First-principles data

Measurements on ZrGeO4 (I41/a) find a bulk modulus of 238 GPa (high-pressure angle-dispersive powder X-ray diffraction). r2SCAN+rVV10 gives scheelite-type ZrGeO4 a bulk modulus of 234 GPa.

r2SCANh predicts that NaMg2NSe in No. 123 has a theoretical band gap of 1.2 eV.

r2SCAN+rVV10 gives Tl2Cd3Se4 in No. 115 a net magnetic moment of 0.0 μB/atom.

DFT (PBE) gives Li12Cu5Al3 in No. 123 (NSP calculation) a volume of 16 Å³/atom.

DFT (r2SCAN) predicts that NbMoO5 in No. 2 has a volume of 13 Å³/atom.

DFT (r2SCAN) predicts that NaAg2F6 in No. 15 has a volume of 13 Å³/atom.

DFT (r2SCAN) gives Ni2OsIr3 in No. 123 (NSP calculation) a volume of 13 Å³/atom.

DFT (r2SCAN) predicts that Ti2VMnOs4 in P4/mmm has a density of 14.15 g/cm³, an energy above competing phases of 51 meV/atom, a cohesive energy of 6.69 eV/atom and a states at Fermi level of 0.44 per eV per atom.

DFT (r2SCAN) predicts that BeB2C2 in No. 164 has a formation energy of 0.0 eV/atom.

DFT (r2SCAN) gives ScPd2CuAu6 in No. 65 a volume of 17 Å³/atom.

DFT (r2SCAN) gives WOs3B in No. 194 a bulk modulus of 368 GPa.

DFT (r2SCAN) gives ReFe4Co in No. 143 a formation energy of 0.2 eV/atom.

DFT (PBE) gives CaYON in P21/c a theoretical least direct gap of 1.33 eV.

DFT (r2SCAN) gives TbMnO3 in No. 62 a formation energy of -3.0 eV/atom.

r2SCAN+D4 predicts that CdThBr6 in No. 163 has a density of 4.91 g/cm³.

DFT (r2SCAN) gives CePdGe2 in No. 63 a largest atomic moment of 0.98 μB, a magnetisation of 0.00 T, a size of the spin polarisation at Fermi level of 0.0 % and a lead of parallel spins over the best other order of -4 meV per magnetic atom.

DFT (r2SCAN) gives LaBiMn2O6 in C2 a formation energy of -2.3 eV/atom.

r2SCAN+U predicts that Li3Co2Fe2O8 in No. 12 has a density of 4.61 g/cm³.

DFT (r2SCAN) predicts that CuOsO3 in No. 12 has a density of 7.17 g/cm³, an energy above competing phases of 146 meV/atom and a cohesive energy of 4.91 eV/atom.

DFT (PBE) gives Ta3C2 in No. 70 a volume of 13 Å³/atom.

DFT (r2SCAN) gives Mn5IrSn2 in No. 123 a net magnetic moment of 0.0 μB/atom.

r2SCAN+U predicts that Mn3OsO6 in No. 1 has a net magnetic moment of 0.3 μB/atom.

r2SCAN with spin-orbit coupling in second variation predicts that Tl3CrF6 in No. 225 has an orbital moment of the most magnetic atom in r2SCAN of -0.030 μB.

Experimentally, BaZnO2 (P3121) has a volume of 17.00 Å³/atom (diffraction). DFT (PBE) gives BaZnO2 in P3121 a volume of 17 Å³/atom.

r2SCAN+rVV10 gives WO3 in No. 161 a shear modulus of 36 GPa and a Young's modulus of 85 GPa.

DFT (r2SCAN) gives Heusler Co2MnSb in Fm-3m a net magnetic moment of 1.5 μB/atom.

DD-r2SCANH with spin-orbit coupling predicts that Cs2CaTe2 in No. 72 has an excess of the least direct gap over the band gap by DD-r2SCANH of 0.28 eV.

hybrid DFT (HSE06) gives LiErTe2 in No. 166 (remark: 4f levels left out) a theoretical least direct gap of 3.05 eV.

DFT (r2SCAN) predicts that KYP2O6 in No. 194 has a net magnetic moment of 0.0 μB/atom.

r2SCAN+U gives MnFeSiO4 in No. 62 a volume of 11 Å³/atom.

r2SCAN+rVV10 gives Rb2SiSeS2 in No. 12 a formation energy of -1.3 eV/atom.

DFT (r2SCAN) gives YHfTaO6 in No. 9 a volume of 12 Å³/atom.